First-principles data

a calculation of effective masses (r²SCAN on HSE06's structure, without spin-orbit coupling) run on βII-lithium zinc silicate finished: magnitude of the exchange splitting of the conduction band edge = 0.00 eV, interband spacing to the next-higher band at the electron band edge = 2.72 eV, smallest energy separation to the next band among states near the valence band maximum = 0.10 eV, effective hole mass m_h* along the direction of smallest mass = 2.22 m_0, largest principal effective mass of holes = 22.78 m_0, splitting between the spin-up and spin-down valence band maxima = 0.00 eV
HSE06 with spin-orbit coupling where it matters, averaged at 300 K, over all directions run on AlGaCu2Se4 (space group I-4) finished: ⟨m_h*⟩ (HSE06) = 0.72 m_0
r²SCAN+D4 run on Ag2SiS3 (space group P2_1/c) finished: heat of formation = -0.5 eV per atom
DFT (r2SCAN) run on Fe2LaAsN (space group Cmcm) finished: average volume per atom = 15 Å^3/atom
DFT (r2SCAN) run on Ga3Zn4Co8Ge (space group C2/m) finished: E_form of the lowest-energy stoichiometric antisite pair = -0.13 eV
DFT (r2SCAN) run on Nb5Ge3 (space group I4/mcm) finished: calculated density = 8.43 g cm⁻³, signed distance to the hull of all other phases (positive above) = -38 meV/atom, cohesive energy per atom = 6.03 eV per atom, density of states at the Fermi level = 0.41 per eV per atom [measured: density = 8.55 g/cm³ (W5Si3 type, X-ray density)]
DFT (r2SCAN) run on Sn4Zr5 (space group P6_3/mcm), (10-12) surface finished: surface energy = 1.5 J/m²
DFT (r2SCAN) run on O3-ScNaO2 finished: average volume per atom = 12 Å^3/atom [measured: volume = 11.77 Å³/atom (diffraction)]
hybrid DFT (HSE06) run on calcite CaCO3 (space group R-3c) finished: computed energy gap = 7.1 eV
DFT (r2SCAN) run on ScAlO3 (space group Pm-3m) finished: net magnetization = 0.0 μB/atom
r²SCAN+rVV10, against HSE06's band edges run on silicon diselenide (space group Ibam), N(Se) defect finished: acceptor ionization energy = 1.05 eV, ionisation energy of the defect's deepest level with respect to the closer band edge = 1.05 eV
r²SCAN+U run on V2MnBaLi2O8 (space group P-3) finished: computed min. direct gap = 2.71 eV, computed band gap with SOC = 2.71 eV
the study of doping limits (r²SCAN+rVV10, against HSE06's band edges) run on CaSb2Te4 (space group R-3m) finished: n-type doping limit below the conduction band minimum = 0.69 eV, p-type doping limit relative to the valence band maximum = 0.37 eV
r²SCAN, with HSE06's ε∞ run on scheelite-type gadolinium vanadate finished: ω_max(Γ) with LO–TO splitting = 930 cm^-1
DFT (PBEsol) run on Ti9C2N4 (space group P-3c1), (11-26) surface finished: surface energy = 2.6 J/m²
DFT (r2SCAN) run on α-bismuth tetratitanate finished: net magnetization = 0.0 μB/atom
DFT (r2SCAN) run on TiHfCN (space group R3m) finished: γ (most stable face and termination, N-rich limit) = 2.82 J/m²
DFT (r2SCAN) run on ZrAs2 (space group Pnma), (001) surface finished: surface energy = 1.1 J/m²
DFT (r2SCAN) run on orthorhombic vanadia (space group Pmmn) finished: calculated density = 3.39 g cm⁻³, signed distance to the hull of all other phases (positive above) = 12 meV/atom, cohesive energy per atom = 5.83 eV per atom [measured: density = 3.35 g/cm³ (orthorhombic, theoretical density), cohesive energy = 5.56 eV per atom]
DFT (r2SCAN) run on AuGeTe (space group Pmn2_1) finished: compression modulus = 27 GPa
DFT (r2SCAN) run on Nb2Ga3Al3 (space group P-4m2), (112) surface finished: surface energy = 1.6 J/m²
DFT (r2SCAN) run on lanthanum dioxycarbonate (space group C2/c) finished: calculated density = 5.34 g cm⁻³, signed distance to the hull of all other phases (positive above) = -83 meV/atom, cohesive energy per atom = 6.76 eV per atom
DFT (r2SCAN) run on La2SnAs (space group Cmcm), (010) surface (remark: on the La side of (010), next to La and Sn) finished: kinetic barrier to dissociative adsorption of H2 gas with the r2SCAN meta-GGA = 0.357 eV, activation barrier E_a for H2(ads) dissociation calculated with the r2SCAN functional = 0.49 eV, r2SCAN transition-state energy for H2 dissociation = 0.36 eV, r²SCAN co-adsorption energy of adjacent H2 fragments = 0.25 eV
DD-RSH-CAM run on HgMgTe2 (space group I-42d) finished: computed E_g (DD-RSH-CAM) = 2.02 eV
a search for surface states (r²SCAN) run on Dy2ScNbO7 (space group Imma) (remark: the crystal distorts in a learned potential; 4f levels left out) finished: computed E_g(surface, semilocal) = 2.79 eV
DFT (r2SCAN) run on Hf5CSb3 (space group P6_3/mcm) finished: shear modulus μ = 63 GPa, E = 164 GPa
HSE06+D3 run on tetragonal tin(II) fluoride finished: computed min. direct gap = 4.91 eV, computed band gap with SOC = 4.13 eV, calculated density = 4.83 g cm⁻³, signed distance to the hull of all other phases (positive above) = -13 meV/atom [measured: SnF2 (monoclinic, C2/c): density = 4.85 g/cm³]
band alignment in G0W0 (on r²SCAN's bands) run on chalcopyrite SnMgAs2, (110) surface, atoms: as cut finished: IP (G0W0) = 5.59 eV, electron affinity χ at the G_0W_0 level = 4.10 eV
r²SCAN+rVV10 run on ZnHfB4C16N16 (space group P-3m1) finished: compression modulus = 20 GPa
DFT (r2SCAN) run on ZrMg2Sc2 (space group I4/mmm) finished: compression modulus = 56 GPa
r²SCAN+rVV10 run on germanium diselenide (space group Fdd2) finished: computed energy gap = 1.8 eV [measured: GeSe2 (amorphous): optical gap = 2.25 eV]
DFT (r2SCAN) run on Al5Ge (space group Cmmm) finished: shear modulus μ = 23 GPa, E = 62 GPa